crystal & space group & case & theory & remark & result & lab value \\
\hline
Al$_5$P$_2$As$_2$Sb & I$\bar{4}$m2 & - & DFT-PBEsol & without LO-TO splitting & highest optical phonon frequency at Γ 423 cm⁻¹ & - \\
Laves phase KBi$_2$ & - & - & WC & - & volume 35.0 A^3/atom & - \\
CuCrS$_2$ & R$\bar{3}$m & - & PBEsol+U & - & max. atomic spin moment m$_s$ 2.791 μB & CuCrS2 (R3m): ordered moment = 2.37 μB (for Cr, by neutron diffraction) \\
Ge$_2$Ga$_2$Te$_5$ & P$\bar{3}$m1 & - & HSEsol & - & computed bandgap 0.00 eV & - \\
InAlN2 & P3m1 & - & DFT-PBE & - & computed bandgap 0.88 eV & Al0.5In0.5N (alloy, wurtzite, P63mc): optical gap = 2.56 eV (film, sputtered on sapphire, degenerate n-type 10^20-10^21 cm-3, Burstein-Moss shifted) \\
TaNbAsP & Imm2 & +1% biaxial strain in the (100) plane & DFT-PBE & - & volume 17.0 A^3/atom & - \\
ordered In$_{0.5}$Al$_{0.5}$Sb & Pmc2$_1$ & - & DFT-PBEsol & - & ΔH$_f$ -0.09 eV atom⁻¹ & - \\
MoNbS$_4$ & P$\bar{6}$m2 & - & PBE+D3(BJ) & - & ΔH$_f$ -1.07 eV atom⁻¹ & - \\
Nb$_2$CN & Pmmm & P4/mmm ordering & SevenNet-l3i5 (machine-learned potential) & - & volume 11.3 A^3/atom & - \\
V$_5$MoN$_6$ & P$\bar{6}$m2 & with the lattice vectors of Nb$_5$MoN$_6$ & DFT-r2SCAN & - & near-Fermi-level density of states (DOS, window half-width ≈ 0.4 eV) 0.310 states/eV per atom & - \\
In$_2$AlN$_2$Sb & Imm2 & - & AM05 & - & near-Fermi-level density of states (DOS, window half-width ≈ 0.2 eV) 0.211 states/eV per atom & - \\
Ba$_3$Ti$_2$SnO$_9$ & Cmmm & - & MACE-MPA-0 (machine-learned potential) & - & volume 13.6 A^3/atom & - \\